As measured, BAs (F-43m) has a band gap of 1.83 eV (zincblende, single crystal, UV-Vis transmission). We ran HSE06@PBE on cubic boron arsenide and found that its calculated energy gap is 1.85 eV.

When hexagonal TiCs2Ge3O9 (#176) (-0.75% biaxial strain in the (0001) plane) is calculated with GGA-PBE, the effective mass of electrons is 0.90 mₑ.